NbMo2WS8 (Imm2, #44)
functional: GFN1-xTB (tight binding)
theoretical band gap: 0.00 eV

ZrMoS4 (P-6m2, #187), -0.8% biaxial strain in the (0001) plane
functional: PBE+D3(BJ)
remark: without LO-TO splitting
highest zone-center phonon: 431 cm⁻¹

In3AlO6 (R3, #146), -1.6% biaxial strain in the (0001) plane
functional: HSE06@PBE
theoretical band gap: 3.66 eV

SrCuN (P63/mmc, #194)
functional: PBEsol
density: 6.211 g/cm³
mean distance to the nearest neighbour: 2.348 Å
lattice constant a: 3.631 Å
lattice constant c: 7.735 Å
mean distance from the N site to its 3 nearest neighbours: 2.096 Å

GeSi2 (Cm)
functional: PBE
shortest distance from Si to its first shell of neighbours: 2.363 Å
longest distance from Si to its first shell of neighbours: 2.438 Å

K2Sn2Se5 (C2/c)
functional: LDA
formation energy: -0.72 eV per atom

Ca2AlBiO6 (Fm-3m, #225)
functional: PBEsol
volume: 12.0 Å³ per atom

CsAuBr2Cl (Cm, #8), at 0.5 GPa
functional: PBE+D4
theoretical smallest direct gap: 0.243 eV

InGa3Sb4 (R3m, #160), at 8 GPa
functional: PBE+D3(BJ)
theoretical smallest direct gap: 0.178 eV
measured: Ga0.75In0.25Sb (alloy, F-43m) at ambient pressure: band gap 0.5 eV (polycrystal, 300 K, electrical and optical)

Sr2ZrTiO6 (Amm2, #38)
functional: MACE-MPA-0 (machine-learned potential)
lowest optical phonon at the zone centre (negative if imaginary): 62.37 cm⁻¹

tetragonal PbTiO3 (P4mm), +1% biaxial strain in the (110) plane
functional: GW (G0W0@LDA)
theoretical smallest direct gap: 3.844 eV

GaAlPSb (P3m1, #156)
functional: PBE+D3(BJ)
volume: 24.5 Å³ per atom

ReWMo2S8 (P-6m2, #187)
functional: GFN1-xTB (tight binding)
remark: doubtful: it relaxed to a cell whose proportions differ from the given one's by over 8%
bulk modulus: 57 GPa

Si3H (P-3m1, #164), +2% biaxial strain in the (0001) plane
functional: GW (G0W0@PBEsol)
theoretical band gap: 1.45 eV

ScAlN2 (P4/mmm, #123)
functional: SCAN
lowest optical phonon at the zone centre (negative if imaginary): 116.3 cm⁻¹

Eu2FeAlF9 (P21, #4)
functional: PBE+U
formation energy: -3.69 eV per atom

Al6PAs3Sb2 (Pmm2, #25)
functional: PET-MAD-S 1.6+D3(BJ) (machine-learned potential)
remark: without LO-TO splitting
highest zone-center phonon: 427 cm⁻¹

WMoS4 (P-3m1, #164)
functional: HSE06@PBE
theoretical band gap: 1.39 eV
measured: WMoS4 (alloy, P63/mmc): band gap 1.4 eV (photoluminescence at ambient conditions)

TlGa3AlP5 (R3m, #160)
functional: LAK
theoretical smallest direct gap: 1.398 eV

RhCo2 (P-6m2), +2% uniaxial strain along [0001], other dimensions held
functional: PBE
density of states within about 0.4 eV of the Fermi level: 1.131 states/eV per atom
spin polarisation near the Fermi level: -34.98 %
largest spin moment on one atom: 1.954 μB
uniaxial stress, positive in tension: 7.362 GPa

NaNbSe2 (P63/mmc, #194)
functional: PBEsol
remark: without LO-TO splitting
highest zone-center phonon: 315 cm⁻¹

WMo3Se6Te2 (P3m1, #156), +2% uniaxial strain along [1-100]
functional: optB88-vdW
electron effective mass: 0.77 electron masses

Zn2SeTe (P3m1, #156), +3% uniaxial strain along [0001]
functional: Stillinger-Weber (force field)
energy relative to the unstrained cell: 6.661 meV/atom
uniaxial stress, positive in tension: 2.785 GPa

Sn5C3 (P-43m, #215)
functional: PBE
remark: doubtful: it includes the strain energy of another functional's geometry
formation energy: 0.97 eV per atom

PtMoSeTe3, sheet
functional: PBEsol
density of states within about 0.2 eV of the Fermi level: 0.749 states/eV per atom

MnFePt (P3m1, #156)
functional: SevenNet-0 (machine-learned potential)
remark: not the ground state; without LO-TO splitting
highest zone-center phonon: 395 cm⁻¹

NbWSe4, 2D sheet, +1% biaxial strain in its plane
functional: PBE
density of states within about 0.2 eV of the Fermi level: 0.543 states/eV per atom
energy relative to the unstrained cell: 2.266 meV/atom
mean in-plane stress, positive in tension: 1.196 N/m

LaZrAl8 (C2/m, #12)
functional: r²SCAN
density of states within about 0.2 eV of the Fermi level: 0.510 states/eV per atom

Fe3Ge (Pm-3m, #221)
functional: BLYP
density of states within about 0.2 eV of the Fermi level: 0.700 states/eV per atom
mean Fermi velocity: 2.648 10⁵ m/s
spin polarisation near the Fermi level: -57.63 %
largest spin moment on one atom: 2.132 μB
measured: ordered moment 2.2 μB (for Fe, by magnetisation measurements)

CuCrO2 (copper(I) chromite) (C2/m, #12), +1% biaxial strain in the (001) plane
functional: HSE06
magnetic moment: 0.00 μB per atom

33R-carborundum (R3m, #160), +1.6% uniaxial strain along [0001], other dimensions held
functional: r²SCAN
electron effective mass: 0.48 electron masses
measured: unstrained SiC (phase not stated): electron mass 0.6 m_e

MgTiO3 (magnesium titanium trioxide) (C2/m, #12), +2% biaxial strain in the (001) plane
functional: PBEsol
energy relative to the unstrained cell: 6.673 meV/atom
mean in-plane stress, positive in tension: 5.059 GPa